crystal, symmetry, experiment, theory, result
Ge2Si3C3Sn2, R3m, -, SevenNet-0 (machine-learned potential), elastic constant C44 0.75 GPa
ordered Zn0.5Hg0.5Se0.5Te0.5, "P3m1, no. 156", -, Stillinger-Weber (force field), elastic constant C44 20.04 GPa; Poisson's ratio (Voigt–Reuss–Hill average) 0.346; isotropic aggregate VP 3.379 km s⁻¹; aggregate shear-wave velocity VS 1.641 km s⁻¹; elastic-constant Debye temperature TD 181.5 K
cadmium beryllium selenide (Cd2BeSe3), "P3m1, no. 156", -, PET-OMAD-S (machine-learned potential), elastic constant C44 16.54 GPa; Poisson's ratio (Voigt–Reuss–Hill average) 0.350; isotropic aggregate VP 3.868 km s⁻¹; aggregate shear-wave velocity VS 1.856 km s⁻¹; elastic-constant Debye temperature TD 214.8 K
barium tantalum ruthenium oxide (Ba2TaRuO6), "P4/mmm, no. 123", -, MACE-MPA-0 (machine-learned potential), elastic constant C44 79.12 GPa; Poisson's ratio (Voigt–Reuss–Hill average) 0.301; isotropic aggregate VP 5.700 km s⁻¹; aggregate shear-wave velocity VS 3.039 km s⁻¹; elastic-constant Debye temperature TD 419.2 K
Nb2Mo3 intermetallic, "I4/mmm, no. 139", "Nb0.4Mo0.6 (alloy, bcc, Im-3m): Debye temperature 429 K (calorimetric)", PET-MAD-S 1.6 (machine-learned potential), elastic constant C44 50.29 GPa; Poisson's ratio (Voigt–Reuss–Hill average) 0.312; isotropic aggregate VP 5.012 km s⁻¹; aggregate shear-wave velocity VS 2.619 km s⁻¹; elastic-constant Debye temperature TD 341.7 K
Ru (ruthenium), "Fm-3m, no. 225", "Ru (P63/mmc): longitudinal speed of sound 6.534 km/s (298 K), transverse speed of sound 3668 m/s (polycrystal, 293 K); Ru (hcp, P63/mmc): Poisson's ratio 0.25 (298 K, annealed); Ru (hexagonal, P63/mmc): Debye temperature 600 K (approximate)", LDA, elastic constant C44 273.8 GPa; Poisson's ratio (Voigt–Reuss–Hill average) 0.258; isotropic aggregate VP 7.056 km s⁻¹; aggregate shear-wave velocity VS 4.028 km s⁻¹; elastic-constant Debye temperature TD 562.7 K
Al2CS, "R3m, no. 160", -, PET-OMAD-S (machine-learned potential), elastic constant C44 47.17 GPa
NiCuMg intermetallic, "P3m1, no. 156", -, SevenNet-0 (machine-learned potential), elastic constant C44 46.46 GPa; Poisson's ratio (Voigt–Reuss–Hill average) 0.353; isotropic aggregate VP 5.057 km s⁻¹; aggregate shear-wave velocity VS 2.410 km s⁻¹; elastic-constant Debye temperature TD 337.3 K
Sb2Te3, R-3m, -, PBE+D3(BJ), elastic constant C44 38.06 GPa
bismuth lutetium oxide (BiLuO3), "P3m1, no. 156", -, PBE, elastic constant C44 54.86 GPa
Ga4AlIn3As8, R3m, -, LDA, elastic constant C44 30.87 GPa
Cr4GaInC2, P-6m2, -, PET-OMat-S (machine-learned potential), elastic constant C44 99.55 GPa; Poisson's ratio (Voigt–Reuss–Hill average) 0.232; isotropic aggregate VP 6.015 km s⁻¹; aggregate shear-wave velocity VS 3.552 km s⁻¹; elastic-constant Debye temperature TD 511.9 K
In4Te2SeS, P3m1, -, PBE+D3(BJ), elastic constant C44 10.75 GPa; Poisson's ratio (Voigt–Reuss–Hill average) 0.285
MnCo8Ni intermetallic, "P3m1, no. 156", -, PET-OMat-S (machine-learned potential), elastic constant C44 83.75 GPa
hafnium tungsten nitride (HfWN2), "P-6m2, no. 187", -, SevenNet-0 (machine-learned potential), elastic constant C44 66.80 GPa; Poisson's ratio (Voigt–Reuss–Hill average) 0.390; isotropic aggregate VP 6.423 km s⁻¹; aggregate shear-wave velocity VS 2.731 km s⁻¹; elastic-constant Debye temperature TD 417.7 K
Pd (palladium), -, "C44 71.73 GPa (cubic, single crystal, 300 K), Poisson's ratio 0.39 (fcc), longitudinal speed of sound 4.599 km/s (298 K, quasi-isotropic), transverse speed of sound 1.932 km/s (polycrystal, 293 K), Debye temperature 275 K (from elastic constants, elastic constants extrapolated to 0 K)", PBE, elastic constant C44 64.32 GPa; Poisson's ratio (Voigt–Reuss–Hill average) 0.382; isotropic aggregate VP 4.444 km s⁻¹; aggregate shear-wave velocity VS 1.945 km s⁻¹; elastic-constant Debye temperature TD 263.6 K
scandium lutetium oxide (ScLuO3), "R32, no. 155", -, MACE-MPA-0+D3(BJ) (machine-learned potential), elastic constant C44 85.93 GPa; Poisson's ratio (Voigt–Reuss–Hill average) 0.290; isotropic aggregate VP 6.243 km s⁻¹; aggregate shear-wave velocity VS 3.395 km s⁻¹; elastic-constant Debye temperature TD 485.4 K
ZnSiN2 (zinc silicon nitride), "R3m, no. 160", -, PET-OMAD-S (machine-learned potential), elastic constant C44 74.67 GPa
ordered Hf0.4Zr0.4Ti0.2O2, "R-3m, no. 166", -, SevenNet-l3i5 (machine-learned potential), elastic constant C44 142.5 GPa
NdSn2Pb intermetallic, "P4/mmm, no. 123", -, PET-OMat-S (machine-learned potential), elastic constant C44 21.42 GPa; Poisson's ratio (Voigt–Reuss–Hill average) 0.377; isotropic aggregate VP 2.799 km s⁻¹; aggregate shear-wave velocity VS 1.244 km s⁻¹; elastic-constant Debye temperature TD 137.1 K
tin silicide (SnSi5), "P3m1, no. 156", -, PET-MAD-S 1.6 (machine-learned potential), elastic constant C44 39.24 GPa
Li2TaAsO6, "R-3, no. 148", -, MACE-MPA-0 (machine-learned potential), elastic constant C44 127.1 GPa; Poisson's ratio (Voigt–Reuss–Hill average) 0.224; isotropic aggregate VP 7.032 km s⁻¹; aggregate shear-wave velocity VS 4.194 km s⁻¹; elastic-constant Debye temperature TD 641.5 K
Hf2Zr3CN4, "R-3m, no. 166", -, SevenNet-l3i5 (machine-learned potential), elastic constant C44 149.0 GPa; Poisson's ratio (Voigt–Reuss–Hill average) 0.280; isotropic aggregate VP 6.685 km s⁻¹; aggregate shear-wave velocity VS 3.694 km s⁻¹; elastic-constant Debye temperature TD 532.0 K
ordered Mg1.5Zn0.5SiO4, "R-3m, no. 166", -, SevenNet-0 (machine-learned potential), elastic constant C44 96.26 GPa